DFT results

Task: estimate the r2SCAN+rVV10 result for C30H30ClNO6S (P1).
Answer: N 2p PDOS per atom integrated over occupied states 3.4, centroid of the occupied N 2p PDOS (E_VBM = 0) -5.50 eV, S 3p PDOS per atom integrated over occupied states 1.5, centroid of the occupied S 3p PDOS (E_VBM = 0) -8.05 eV, Cl 3p PDOS per atom integrated over occupied states 5.1 and centroid of the occupied Cl 3p PDOS (E_VBM = 0) -3.91 eV

Q: What does r2SCAN give for IrBa2O4 (No. 139)?
A: The DOS(E_F) is 0.38 per eV per atom.

Q: What does r2SCAN+rVV10 give for AuS2Br (No. 20)?
A: The in-plane effective electron mass m*_e,∥ is 0.52 m_e, the electron DOS mass m_de is 0.74 m_e, the N_c at 300 K is 1.6e+19 cm^-3, the energy difference between the first and second conduction bands is 0.02 eV, the hole effective mass m_p* is 1.6 m_e and the in-plane m_h* is 1.1 m_e.

Task: estimate the r2SCAN+rVV10 result for Sr4GeI4 (C2/m).
Answer: electron DOS mass m_de 0.60 m_e, N_c at 300 K 1.2e+19 cm^-3, energy difference between the first and second conduction bands 0.69 eV, hole effective mass m_p* 0.95 m_e, hole density-of-states effective mass 2.5 m_e and N_v at 300 K 1e+20 cm^-3

Q: What does r2SCAN+rVV10 give for C13H15NOS2 (P21)?
A: The compression modulus is 10 GPa.

Task: estimate the HSE06 result for SrMnO3 (C2221).
Answer: highest Mn on-site moment magnitude within atom-centered spheres 2.55 μ_B
In experiments on SrMnO3 (C2221), the ordered moment is 2.27 μB (4-layer polytype, for Mn, neutron powder diffraction).

Task: estimate the r2SCAN result for La12Ni5Ga (Immm).
Answer: volume 28 A^3/atom

Task: estimate the r2SCAN + spin-orbit coupling result for Zr2ON2 (No. 139).
Answer: valence-band spin splitting 0.00 meV, valence-band spin-splitting coefficient α 0.00 eV Å, conduction band spin-splitting energy 0.00 meV and k-linear conduction-band spin-splitting coefficient 0.00 eV Å

Task: estimate the r2SCAN+U+rVV10 result for MnCaRb2Br6 (No. 148).
Answer: E_hull 21 meV per atom and calculated density 3.83 g/cm3

Q: What does r2SCAN give for Sn4Al2Ba3 (No. 12)?
A: The E_form is -0.6 eV per atom.

Task: estimate the r2SCAN result for Ti2RhGa2 (P4/mbm).
Answer: mean ε2 over 800–2500 nm (interband only, no Drude term) 32

Task: estimate the r2SCAN+rVV10 result for Rb2BrF (No. 129).
Answer: electron band mass 0.46 m_e

Task: estimate the r2SCAN+rVV10 result for CuP2Se (Pbca).
Answer: modulus of rigidity 27.6 GPa, Young's modulus (Y) 69.6 GPa, Poisson's ratio σ 0.26, calculated density 4.49 g/cm3, hydrostatic bulk modulus 43.3 GPa and A_U 2.2

Q: What does r2SCAN give for Cr2ThSi2 (No. 139) (remark: metallic, and in good metals electrons carry most of the heat)?
A: The Wiedemann–Franz estimate of the electron thermal conductivity in PBEsol at 300 K is 7.6 W/m·K, the Pugh's ductility index (B/G) is 1.49, the longitudinal acoustic velocity is 5.51 km/s, the v_t is 3.28 km/s, the average sound velocity is 3.63 km/s, the θ_D is 413 K and the κ_L,min is 0.98 W/m·K.

Task: estimate the r2SCAN+rVV10 result for C6H14Bi2I8N2O4S2 (No. 4).
Answer: Bi 6p PDOS per atom integrated over occupied states 2.3, centroid of the occupied Bi 6p PDOS (E_VBM = 0) -3.25 eV, C 2p PDOS per atom integrated over occupied states 2.4, centroid of the occupied C 2p PDOS (E_VBM = 0) -6.41 eV, O 2p PDOS per atom integrated over occupied states 4.5 and centroid of the occupied O 2p PDOS (E_VBM = 0) -5.01 eV

Task: estimate the r2SCAN result for Au3GeBi2 (No. 44).
Answer: ratio of absorption cross-section to particle volume for a small sphere suspended in water at wavelengths of 400 to 700 nm 10 μm²/μm³ and ratio of absorption cross-section to particle volume for a small sphere suspended in water at wavelengths of 700 to 1350 nm 2.6 μm²/μm³